{"formula": "Ag2ZnSnS4", "sg": "Pmn21", "xc": "DFT-r2SCAN", "ΔE_f [eV/atom]": -0.49}
{"formula": "SnS", "sg": "P2_13, No. 198", "xc": "r2SCAN+rVV10", "ΔE_f [eV/atom]": -0.47, "observed": "SnS (herzenbergite, Pnma): formation enthalpy = -24 kcal/mol"}
{"formula": "ScHf2N3", "sg": "P6_3/mmc, No. 194", "xc": "DFT-r2SCAN", "ΔE_f [eV/atom]": -1.93}
{"formula": "HoTaB4", "sg": "P6/mmm, No. 191", "xc": "DFT-r2SCAN", "ΔE_f [eV/atom]": -0.83}
{"formula": "NF3", "sg": "Fd-3, No. 203", "xc": "r2SCAN+rVV10", "ΔE_f [eV/atom]": -0.55}
{"formula": "Y3MnNi8", "sg": "R3m, No. 160", "xc": "DFT-r2SCAN", "ΔE_f [eV/atom]": -0.34}
{"formula": "NaCa3Gd4Ti3Ta4NbO28", "sg": "P1, No. 1", "xc": "DFT-r2SCAN", "ΔE_f [eV/atom]": -3.36}
{"formula": "Mn2TiO6", "sg": "P-31m", "xc": "r2SCAN+U", "ΔE_f [eV/atom]": -2.30}
{"formula": "Be3PdTe4", "sg": "P-4m2, No. 115", "xc": "r2SCAN+rVV10", "ΔE_f [eV/atom]": -0.40}
{"formula": "TiTaO4", "sg": "P2_1/c, No. 14", "xc": "r2SCAN+U", "ΔE_f [eV/atom]": -3.23}
{"formula": "NaPt2Be2", "sg": "I4/mmm", "xc": "DFT (LDA)", "ΔE_f [eV/atom]": -0.39}
{"formula": "CsTa(BO3)2", "sg": "R-3m, No. 166", "xc": "DFT-r2SCAN", "ΔE_f [eV/atom]": -2.77}
{"formula": "ZnAl4P4S", "sg": "P3m1, No. 156", "xc": "DFT-r2SCAN", "ΔE_f [eV/atom]": -0.78}
{"formula": "SrSnSe2", "sg": "R-3m, No. 166", "xc": "DFT-r2SCAN", "ΔE_f [eV/atom]": -1.34}
{"formula": "CaCuP", "sg": "P6_3/mmc, No. 194", "xc": "DFT-r2SCAN", "ΔE_f [eV/atom]": -1.00}
{"formula": "YHfN2Cl", "sg": "P3m1", "xc": "DFT-r2SCAN", "ΔE_f [eV/atom]": -2.08}
{"formula": "AgCuHgGaS4", "sg": "I-4, No. 82", "xc": "DFT-r2SCAN", "ΔE_f [eV/atom]": -0.40}
{"formula": "La2AcTaNb2O12", "sg": "Cc, No. 9", "xc": "HSEsol", "ΔE_f [eV/atom]": -3.35}
{"formula": "BaGaSi5", "sg": "Pnma, No. 62", "xc": "DFT-r2SCAN", "ΔE_f [eV/atom]": -0.20}
{"formula": "zinc blende MgSe", "sg": "F-43m, No. 216", "xc": "r2SCAN+rVV10", "ΔE_f [eV/atom]": -1.45, "observed": "MgSe (Fm-3m): formation enthalpy = -293 kJ/mol (powder, tabulated experimental enthalpy)"}
{"formula": "MgBe3Te4", "sg": "I-42m, No. 121", "xc": "r2SCAN+rVV10", "ΔE_f [eV/atom]": -0.55}
{"formula": "Ta3W2B12", "sg": "R-3m, No. 166", "xc": "DFT-r2SCAN", "ΔE_f [eV/atom]": -0.45}
{"formula": "CuIn3Se5", "sg": "P1", "xc": "r2SCAN+rVV10", "ΔE_f [eV/atom]": -0.61}
{"formula": "Cu4CdZnSn2S8", "sg": "P-42m", "xc": "DFT-HSE06", "ΔE_f [eV/atom]": -0.56}
{"formula": "HfZrS6", "sg": "Pm, No. 6", "xc": "HSE06+D3", "ΔE_f [eV/atom]": -1.42}
{"formula": "PrAu3In2", "sg": "P63/mmc", "xc": "DFT-PBEsol", "ΔE_f [eV/atom]": -0.54}
{"formula": "Be2PO3N", "sg": "P2_1/m, No. 11", "xc": "DFT-r2SCAN", "ΔE_f [eV/atom]": -2.28}
{"formula": "Ti2Ge", "sg": "P-62m, No. 189", "xc": "DFT-r2SCAN", "ΔE_f [eV/atom]": -0.67}
{"formula": "La2Y", "sg": "Cmcm", "xc": "DFT-PBEsol", "ΔE_f [eV/atom]": -0.01}
{"formula": "SrAg4Sb2", "sg": "R-3m, No. 166", "xc": "r2SCAN+rVV10", "ΔE_f [eV/atom]": -0.36}
{"formula": "LiLu2AgMg8S12", "sg": "P2/m, No. 10", "xc": "DFT-r2SCAN", "ΔE_f [eV/atom]": -1.69}
{"formula": "Ga2BiSb2", "sg": "P3m1, No. 156", "xc": "DFT-r2SCAN", "ΔE_f [eV/atom]": -0.16}